Computed values

When AuIn2 (space group No. 64) is calculated with DFT (r2SCAN), the net moment is 0.00 μB per atom. When cubic perovskite RbCaH3 is calculated with r²SCAN+rVV10, the volume is 18.1 Å³ per atom. When RbCaH3 (Pm-3m) is measured, the volume is 18.80 Å³/atom (diffraction).